Simulation summary

With PBEsol, we obtain for B1 aluminum nitride ((111) biaxial strain, ε = +1%) a calculated bandgap of 4.25 eV. When unstrained AlN (P63mc) is measured, the band gap is 5.9 eV.
With PBE, we obtain for YInN2 in P-3m1, No. 164 (remark: doubtful: it includes the strain energy of another functional's geometry) an E_f of -0.70 eV per atom.
Calculations on Co2AgAl3 in Cm, No. 8 (under 1.5 GPa pressure) with WC yield an electronic DOS in a window of about ±0.2 eV centered on the Fermi energy of 0.545 states/eV per atom.
With GFN1-xTB (tight binding), we obtain for Co3GeSi4 in R3, No. 146 a lowest zone-center optical phonon frequency (negative if imaginary) of 84.23 cm-1.
Calculations on NiAs-type manganese antimonide with PBEsol (remark: not the ground state) yield a calculated bandgap of 0.00 eV.
With PBEsol, we obtain for a sheet of BiSbTe3 (+2% biaxial strain in its plane) an electron affinity of 4.72 eV.
With PET-OMat-S (machine-learned potential), we obtain for MgZnTi2O6 in R3, No. 146 a V/N of 10.6 Å3/atom.
With WC, we obtain for Na2MgSn in P63/mmc (+1% uniaxial strain along [0001]) a lowest zone-center optical phonon frequency (negative if imaginary) of 55.25 cm-1.
With PBE+D3(BJ), we obtain for Ga4Te2SeS in P3m1, No. 156 (uniaxially strained by -2.4% along [11-20], zero transverse strain) a strain energy of 4.380 meV atom⁻¹ and a uniaxial stress (+ tensile, − compressive) of -2.147 GPa.
Calculations on Ti2Ta2Co5Ni in P4mm, No. 99 (uniaxially strained by +2% along [001], zero transverse strain) with PET-OMat-S (machine-learned potential) yield a strain energy of 4.407 meV atom⁻¹ and a uniaxial stress (+ tensile, − compressive) of 5.221 GPa.
With PET-OMat-S (machine-learned potential), we obtain for MnGa4 in Im-3m, No. 229 ((001) biaxial strain, ε = +1.2%) a V/N of 17.9 Å3/atom.
With PBEsol, we obtain for MgZnO2 in R-3m, No. 166 (shear strain of +3.6% between the [11-20] and [1-100] directions) a conduction-band effective mass of 0.26 m0.
Calculations on Ge2SSe3 in P3m1, No. 156 with LDA yield an elastic constant C33 of 31.29 GPa and an elastic constant C44 of 10.38 GPa.
Calculations on Li2LaBiS4 in C2/m, No. 12 with PBEsol yield a density ρ of 4.733 g cm⁻³, an average nearest-neighbor distance of 2.683 Å, a unit-cell edge length a of 12.48 Å, a unit-cell edge length b of 4.011 Å, a cell length c of 6.986 Å and a lattice angle β of the conventional cell of 100.4 deg.
With PBEsol, we obtain for Ni8CO in P4/mmm, No. 123 (ferromagnetic (100) sheets with alternating magnetization) a V/N of 10.1 Å3/atom.
With PBE, we obtain for Ta3Sn in Pm-3n, No. 223 ((001) biaxial strain, ε = -1.2%) a V/N of 18.7 Å3/atom. In experiments on unstrained Ta3Sn (Pm-3n), the volume is 18.36 Å³/atom (diffraction).
Calculations on InGaSeTe in P-6m2, No. 187 with LDA yield a lowest zone-center optical phonon frequency (negative if imaginary) of 18.97 cm-1.
Calculations on CdNiCl4 in C2/m (+2.4% uniaxial strain along [010]) with PBE0 yield a largest single-site spin moment (m_max) of 1.708 Bohr magnetons.
Calculations on α-tantalum hemicarbide with PBE yield a unit-cell edge length a of 3.124 Å, a cell length c of 4.963 Å, a density ρ of 14.80 g cm⁻³ and an average nearest-neighbor distance of 2.197 Å. Experimentally, Ta2C (P-3m1) has a = 3.1, c = 4.93 Å (hexagonal) and a density of 15.1 g/cm³ (298 K).
With PW91, we obtain for MgCdSTe in P3m1, No. 156 (remark: without LO-TO splitting) a top zone-centre optical mode of 333 cm-1.
Calculations on In7AlN8 in Pm, No. 6 ((001) biaxial strain, ε = +0.5%) with PBE yield a strain energy of 0.511 meV atom⁻¹ and a half-trace of the in-plane stress tensor (compression negative) of 1.217 GPa.
With PBEsol, we obtain for lonsdaleite (carbon) in P63/mmc, No. 194 (under 2 GPa pressure) a V/N of 5.6 Å3/atom. In experiments on C (P63/mmc) at ambient pressure, the volume is 5.66 Å³/atom (diffraction).
With SCAN, we obtain for Ge2Au2Te5 in P-3m1, No. 164 (remark: doubtful: it includes the strain energy of another functional's geometry) an E_f of -0.09 eV per atom.
Calculations on AlGaN2 in P3m1, No. 156 with PBEsol yield a lowest zone-center optical phonon frequency (negative if imaginary) of 181.2 cm-1.